First-principles data

compound & symmetry & system & functional & remark & result & measured \\
\hline
ZnTi2O4 & R3m & (0001) surface & r2SCAN & - & surface energy 1.3 J/m2 & - \\
PaTe3 & P21/m & - & r2SCAN+rVV10 & - & volume 32 Å³/atom & - \\
half-Heusler HfPtSn & - & (100) face & r2SCAN & - & surface energy 2.0 J/m2 & - \\
Ca6Mg23 & Fm-3m & (111) face & PBEsol & - & surface energy 0.7 J/m2 & - \\
GaAl3N4 & Pmn21 & - & HSE06 & - & theoretical band gap 5.0 eV & Al0.75Ga0.25N (alloy, wurtzite, P63mc): band gap = 5.25 eV (film, 300 K, deep-UV photoluminescence) \\
In2(CN2)3 & P63/mcm & - & r2SCAN & - & volume 14 Å³/atom & - \\
Bi2O3 & C2 & (111) face & r2SCAN & - & surface energy 0.4 J/m2 & - \\
Mn3CoSi4 & R3 & (0001) face & r2SCAN & - & surface energy 2.0 J/m2 & - \\
ThHf5N8 & P4332 & - & r2SCAN & - & density 10.42 g/cm³; energy above competing phases 122 meV/atom; cohesive energy 7.20 eV/atom & - \\
Zr8N7 & Fm-3m & - & r2SCAN & - & shear modulus 124 GPa; Young's modulus 318 GPa & - \\
Ir5Ge2B & I4/mcm & (211) face & r2SCAN & perhaps lowered by a distortion & surface energy 0.5 J/m2 & - \\
Ni2CuAl & I4/mmm & - & r2SCAN & - & energy of formation -0.4 eV/atom & Ni2CuAl (alloy, Pm-3m): formation enthalpy = -155.6 kJ/mol (high-temperature direct reaction calorimetry) \\